First-principles data

Q: What does DFT-PBEsol give for InH3O3 (space group P63/m)?
A: The formation energy from the elements is -1.23 eV per atom.
In the lab, InH3O3 (Im-3) shows a formation enthalpy of -895 kJ/mol, or -1.33 eV/atom (298 K).

Task: estimate the DFT-HSE06 result for MnTe (space group P63/mmc).
Answer: calculated band gap 0.00 eV
In the lab, MnTe (NiAs type, P63/mmc) shows a band gap of 1.27 eV.

Task: estimate the DFT-PBEsol result for CrNbO4 (space group I41md).
Answer: atomic volume 10.7 Å³/atom

Q: What does DFT-r2SCAN give for a neutral vacancy on the W sublattice (VW) in tungstenite (WS2) (space group P63/mmc) (S-rich limit, 24-atom supercell) (remark: doubtful: it includes the strain energy of another functional's geometry)?
A: The energy of formation is 3.76 eV.

Task: estimate the DFT-PBEsol result for the (11-20) surface of ferroelectric LiNbO3 (space group R3c) (10.3 Å film).
Answer: E_vac − E_CBM 3.86 eV
In experiments on LiNbO3 (R3c), the electron affinity is 1.5 eV.

Task: estimate the DFT-PBE result for a neutral N interstitial (N(i)) in ordered Ta0.6Nb0.4C (space group C2/m) (supercell size: 30 atoms).
Answer: density of states within about 0.4 eV of the Fermi energy 0.308 states/eV per atom

Q: What does PET-MAD-S 1.6 (machine-learned potential) give for a neutral vacancy on the Al sublattice (VAl) (next to 1 As and 3 P) in GaAl2PAs2 (space group P3m1) (24-atom cell, μi = μi(pure element))?
A: The energy of formation is 4.86 eV.

Task: estimate the PBE0@PBE result for a 2D sheet of InGaSSe (space group R3m) (3L).
Answer: calculated smallest direct gap 2.193 eV

Q: What does DFT-r2SCAN give for a neutral vacancy on the Ge sublattice (VGe) (site 2 of 3) in Si4CGe3 (space group R3m) (32-atom cell, μi = μi(pure element))?
A: The energy of formation is 3.12 eV.

Q: What does DFT-PBE give for the (100) surface of RhIrO4 (space group Cmmm) (12.8 Å film)?
A: The density of states within about 0.2 eV of the Fermi energy is 0.707 states/eV per atom.

Q: What does optB88-vdW give for Sr2Pb3 (space group P4/mbm)?
A: The atomic volume is 36.4 Å³/atom.
Experimentally, it has a volume of 34.18 Å³/atom (293 K, diffraction).

Task: estimate the DFT-PBE result for P substituting for O (next to 1 Zr) in Pb2ZrTiO6 (space group P4mm) (16.7% P) (remark: doubtful).
Answer: M_tot per cell 0.213 Bohr magnetons and highest spin moment of any atom 0.061 Bohr magnetons

Task: estimate the PBEsol+U result for WO3 (space group Pm-3m).
Answer: calculated largest eigenvalue gap in the neighborhood of the Fermi level 0.394 eV and calculated E_LUMO − E_HOMO 0.394 eV
When WO3 (phase not stated) is measured, the band gap is 2.8 eV (indirect, approximate).

Q: What does DFT-PBEsol give for the (010) TiPtCuAl3 surface (space group Amm2) (3.7 Å thick film)?
A: The density of states within about 0.2 eV of the Fermi energy is 0.736 states/eV per atom.

Task: estimate the DFT (LDA) result for Hf2ZrS6 (space group C2/m).
Answer: calculated band gap 0.61 eV

Q: What does DFT-PBEsol give for Al substituting for Si (12-fold site) in TiSi2 (space group C2/c) (1 in 20)?
A: The a is 3.524 Å, the lattice parameter b is 13.31 Å, the c-axis lattice parameter is 3.573 Å, the average distance from the impurity site to the 12 nearest atoms is 2.745 Å and the volume change per atom is 0.527 %.

Task: estimate the SevenNet-0 (machine-learned potential) result for YVRu2 (space group P4/mmm).
Answer: atomic volume 16.5 Å³/atom

Task: estimate the SevenNet-l3i5 (machine-learned potential) result for SnS2 (space group Fd-3m).
Answer: vL (polycrystal) 3.897 km/s, vt (polycrystal) 2.206 km/s and Debye characteristic temperature from elastic data 251.8 K

Q: What does rSCAN give for the (100) ZrSiTe surface (space group P4/nmm) (3.7 Å thick film)?
A: The work function is 4.68 eV.

Q: What does revPBE give for Ru (space group Fm-3m)?
A: The density of states within about 0.2 eV of the Fermi energy is 1.115 states/eV per atom and the avg. Fermi velocity vF is 6.634 10⁵ m/s.

Task: estimate the DFT-HSE06 result for GeBi2Te4 (space group R3m) (remark: doubtful: the step to a band edge, which was taken from another method's bands, may not hold here).
Answer: calculated band gap 0.49 eV
In the lab, GeBi2Te4 (R-3m) shows a band gap of 0.18 eV.

Task: estimate the DFT-PBEsol result for GaAlAsSb (space group P3m1) (remark: doubtful: the gap is so narrow that the bands may be inverted).
Answer: orientationally averaged effective hole mass (harmonic average) 0.128 m₀

Task: estimate the DFT-PBE result for CdMgTe2 (space group I-42d).
Answer: atomic volume 35.3 Å³/atom

Task: estimate the DFT-PBEsol result for the (100) TiNiGeSi surface (space group Pmn21) (3.8 Å thick film).
Answer: γ_surf 1.45 J/m2

Task: estimate the rSCAN result for As substituting for Te (3-fold site) in ReSnS2Te2 (space group Imm2) (25% As).
Answer: density of states within about 0.4 eV of the Fermi energy 0.337 states/eV per atom

Task: estimate the DFT (LDA) result for the (101) α-Pt2Si surface (9.8 Å thick film) (remark: doubtful: it includes the strain energy of another functional's geometry).
Answer: γ_surf 1.60 J/m2

Q: What does DFT (LDA) give for a film, in (001) orientation, of Ba2IrO4 (~13 Å thick, indexed on the ordered crystal's axes)?
A: The calculated band gap is 0.00 eV.

Q: What does PBE+D3 give for the (11-20) BaGeF6 surface (space group R-3m) (7.5 Å thick film)?
A: The valence band maximum below the vacuum level is 9.08 eV.

Q: What does SevenNet-l3i5 (machine-learned potential) give for the (11-20) Ta2BP surface (space group R-3m) (5.0 Å thick film)?
A: The γ_surf is 2.16 J/m2.

Q: What does DFT-PBE give for L10 AuCu (space group P4/mmm)?
A: The density of states within about 0.2 eV of the Fermi energy is 0.309 states/eV per atom and the avg. Fermi velocity vF is 10.47 10⁵ m/s.

Q: What does DFT (LDA) give for Ti on the Sc site (TiSc) in MgSc2S4 (space group I41/amd) (substituted fraction x = 1/8) (remark: doubtful: the moment doesn't fit the electron count, so bands are partly filled on this k-mesh)?
A: The M_tot per cell is 0.818 Bohr magnetons and the highest spin moment of any atom is 0.499 Bohr magnetons.

Task: estimate the DFT (LDA) result for the (110) chalcopyrite CuGaSe2 surface (space group I-42d) (7.9 Å thick film).
Answer: valence band maximum below the vacuum level 5.17 eV